Computed values

r²SCAN+SOC run on CaZnSn (No. 194) finished: volume = 25.1 Å³ per atom [experiment: CaZnSn (P63mc): volume = 23.86 Å³/atom (diffraction)]
GGA-PBEsol run on cubic perovskite BaMoO₃ (No. 221), uniaxial [001] strain of -1% finished: volume = 12.8 Å³ per atom
PET-OMat-S (machine-learned potential) run on ZnSnN2 (R-3m) finished: volume = 11.6 Å³ per atom
SevenNet-l3i5 (machine-learned potential) run on LaPdAuZn (No. 160) finished: volume = 21.8 Å³ per atom
HSE run on VMoP₂ (No. 164) finished: volume = 13.4 Å³ per atom
HSE run on MgZn₃Si₄As₈ (No. 1) finished: volume = 22.2 Å³ per atom
r²SCAN+rVV10 run on Pt₂AuAl (No. 123) finished: volume = 15.1 Å³ per atom
N12 run on In₂AlP₂As (No. 156), (0001) in-plane biaxial strain of -0.5% finished: volume = 23.9 Å³ per atom
r²SCAN run on RbAlBr₅Cl (No. 1) finished: volume = 38.2 Å³ per atom
GGA-PBEsol run on KAg₂PTe₄ (No. 121) finished: volume = 31.2 Å³ per atom
HSE run on V5Mo2 (R-3m) finished: volume = 13.7 Å³ per atom
optB86b-vdW run on V₂Pd (No. 129), under an applied pressure of 2 GPa finished: volume = 13.6 Å³ per atom